{"formula": "rocksalt RbCl", "case": "(001) surface plane, film thickness 16.4 Å", "xc": "DFT-HSE06", "ionization potential [eV]": 6.9}
{"formula": "Pb2SSe", "sg": "R-3m", "case": "(11-20) surface, 8.6 Å film", "xc": "DFT-HSE06", "ionization potential [eV]": 5.1}
{"formula": "β-Sn3N4", "sg": "P63/m", "case": "(0001) surface, 3.5 Å film", "experimental value": "Sn3N4 (Fd-3m): ionisation energy 5.9 eV (film)", "xc": "vdW-DF", "ionization potential [eV]": 6.1}
{"formula": "tetragonal HfZrO4", "sg": "I-4m2, No. 119", "case": "(100) surface plane, film thickness 8.0 Å", "xc": "HSE06@PBE", "ionization potential [eV]": 8.0}
{"formula": "MgO", "case": "(001) surface plane, film thickness 12.6 Å", "experimental value": "MgO (Fm-3m): ionisation energy 6.7 eV (MIES)", "xc": "PW91", "ionization potential [eV]": 5.3}
{"formula": "rhombohedral PbCdSSe", "sg": "R3m, No. 160", "case": "(11-20) surface plane, film thickness 4.0 Å", "xc": "DFT (LDA)", "ionization potential [eV]": 5.3}
{"formula": "trigonal InAlPAs", "sg": "P3m1, No. 156", "case": "(11-20) surface plane, film thickness 6.1 Å", "xc": "PBE+D3", "ionization potential [eV]": 5.4}
{"formula": "SnGe2SeTe2", "sg": "P3m1", "case": "(11-20) surface, 4.2 Å film", "xc": "DFT-PBE", "ionization potential [eV]": 4.5}